Calculated properties

PET-OMat-S (machine-learned potential) predicts that Zn2PdAgTi8 [I4/mmm] has a volume of 16.5 Å³ per atom.

rVV10 gives BiScSb2Se6 [Cm] a volume of 28.0 Å³ per atom.

SevenNet-l3i5 (machine-learned potential) predicts that GaMn4Ge [Cmcm] has a volume of 13.5 Å³ per atom.

DFT (PBEsol) gives Nb2Mg2O7 [C2/m] a volume of 13.5 Å³ per atom.

rev-vdW-DF2 predicts that WO2F2 [Cc] has a volume of 12.9 Å³ per atom.

DFT (r2SCAN) gives MnP-type ZrTe [Pnma] a volume of 24.8 Å³ per atom. In the lab, ZrTe (Pnma) shows a volume of 24.20 Å³/atom (293 K, diffraction).

DFT (PBEsol) gives Cr3Mn2Ta [Amm2] a volume of 12.0 Å³ per atom.

PET-MAD-S 1.6 (machine-learned potential) gives PdF3 [P321] a volume of 14.4 Å³ per atom. In experiments on it, the volume is 13.03 Å³/atom (diffraction).

DFT (r2SCAN) gives CoScCs2Br6 [P-3m1] a volume of 32.0 Å³ per atom.

DFT (PBEsol) gives CuWTi [P4/nmm] a volume of 14.3 Å³ per atom.

DFT (PBEsol) predicts that NaBa2RuO6 [Fm-3m] has a volume of 13.7 Å³ per atom.

DFT (r2SCAN) predicts that WLuO4 [P2/c] has a volume of 11.8 Å³ per atom.